- ordered Mg2AgIn0.5Ga0.5S4 (Amm2): GW (G0W0 from r2SCAN) lowest photon energy hν with α ≥ 10 μm⁻¹ 4.325 eV, optical reflectance for 589 nm light 14.18 %, refractive index n (λ = 589 nm) 2.208, optical extinction coefficient at a wavelength of 589 nm 0.000, refractive index n (λ = 193 nm) 2.636, optical extinction coefficient at a wavelength of 193 nm 0.986
- orthorhombic beryllium silicon nitride (Pna2_1), S atom occupying a N lattice site (site 2 of 2), 1-in-32 replacement: DFT (r2SCAN) (remark: doubtful: the cell isn't fully relaxed) net spin magnetic moment per cell 1 μB, largest local magnetic moment (spin contribution) 0.101 μB
- MoPt5Cu4 (P4/mmm): hybrid DFT (HSE06) DOS near EF (about ±0.2 eV) 0.450 states/eV per atom
- TaNi4P2 (P4_2/mnm), (001) slab, slab thickness = 8.7 Å: hybrid DFT (HSE06) computed VBM–CBM gap 0.0 eV
- ordered PbS0.5Te0.125Se0.375, two-dimensional (2D) nanosheet: DFT (PBEsol) enthalpy of formation -0.4 eV/atom
- Ti6In2N (P-3m1): AM05 DOS near EF (about ±0.4 eV) 1.142 states/eV per atom
- Pt16GaCu15 (R-3m): hybrid DFT (HSE06) DOS near EF (about ±0.4 eV) 0.350 states/eV per atom
- NaAg3ZrSeS3 (R3m): DFT (PBEsol) static k value 7
- Y5PtS4 (I4/mmm), (100) slab, slab thickness = 7.8 Å: DFT (r2SCAN) work function 3.0 eV
- gallium tantalate (C2/m): DFT (PBEsol) static k value 13
- Cd2SePo (I-42d): DFT (r2SCAN) effective mass of electrons 0.03 m₀
- ordered Ge1.5Si5.5C (P1), N atom occupying a C lattice site (next to 4 Si), 1-in-4 replacement: DFT-LDA DOS near EF (about ±0.4 eV) 0.148 states/eV per atom
- IrBiSe (P21/c), (001) surface, 9.5 Å film: BEEF-vdW E_vac − E_CBM 4.6 eV
- SrFe2ZrO6 (Pmn2_1): DFT (PBEsol) (remark: not the ground state) enthalpy of formation -2.3 eV/atom
- NbW3 (Fm-3m): rev-vdW-DF2 DOS near EF (about ±0.4 eV) 0.424 states/eV per atom
- rock-salt yttrium monotelluride (Fm-3m): optPBE-vdW bulk elastic modulus 62 GPa [measured: bulk modulus 67 GPa (powder, high-pressure energy-dispersive XRD)]
- HfSeH2 (R-3m), two-dimensional (2D) nanosheet, 3-layer: rev-vdW-DF2 E_vac − E_VBM 5.7 eV
- germanium selenide (R-3m), two-dimensional (2D) nanosheet, 2-layer: LDA (VWN) effective mass of electrons 0.13 m₀
- In7P5Sb2 (R3m), neutral In vacancy (site 2 of 7), 42-atom supercell: r2SCAN+D3(BJ) (remark: doubtful: the moment doesn't fit the electron count, so bands are partly filled on this k-mesh) net spin magnetic moment per cell 2.111 μB, largest local magnetic moment (spin contribution) 0.358 μB
- Y3Sb2Te (P-3m1): DFT (r2SCAN) a-axis length 4.384 Å, lattice constant c 10.74 Å, density ρ 5.925 g/cc, nearest-neighbor distance averaged over all atoms 3.070 Å, smallest interatomic separation 3.038 Å
- magnesium orthovanadate (R-3m): hybrid DFT (HSE06) density ρ 3.475 g/cc, nearest-neighbor distance averaged over all atoms 1.765 Å, a-axis length 5.571 Å, lattice constant c 16.15 Å, average distance d_avg from Mg to the 6 nearest atoms 2.253 Å [measured: Mg3V2O8 (orthorhombic, Cmce): density 3.473 g/cm³ (calculated crystallographic density)]
- CrSeI (Pmmn), two-dimensional (2D) nanosheet, layer number N = 1: HSEsol computed VBM–CBM gap 1.0 eV
- chromium tetraphosphide (C2/c): PBEsol+SOC DOS near EF (about ±0.4 eV) 0.310 states/eV per atom
- Nb3AsTe3 (P6_3/m), Pb atom occupying an As lattice site, 1-in-6 replacement: DFT-LDA DOS near EF (about ±0.4 eV) 0.481 states/eV per atom
- Fe7Co (Fmmm), (110) slab, slab thickness = 5.9 Å: DFT (PBEsol) (remark: doubtful) net magnetic moment μ 1.1 Bohr magnetons per atom
- TiTaN (P3m1): hybrid DFT (HSE06) (remark: doubtful: it includes the strain energy of another functional's geometry) enthalpy of formation -1.3 eV/atom
- Ti2Ag (I4/mmm), Fe substituting for Ti, 1 in 18: DFT (PBEsol) substitutional energy 0.9 eV
- perovskite YGaO3, C atom occupying an O lattice site (4-fold site), 1-in-24 replacement: SCAN+rVV10 (remark: doubtful: it includes the strain energy of another functional's geometry) substitutional energy 8.8 eV
- AgGeAsO5 (C2/c): hybrid DFT (HSE06) computed widest band gap in the vicinity of the Fermi level 2.352 eV, computed energy gap between occupied and unoccupied states 2.352 eV
- Cu2ZnGeTeSe3 (Cm): DFT (PBEsol) enthalpy of formation -0.3 eV/atom
- NaLiZnTe2 (P3m1), (11-20) surface, 6.6 Å film: DFT (PBEsol) surface energy per unit area 0.3 J m-2
- Pt4In (C2/c), Cd atom occupying an In lattice site, 1-in-6 replacement: DFT (r2SCAN) substitutional energy 0.7 eV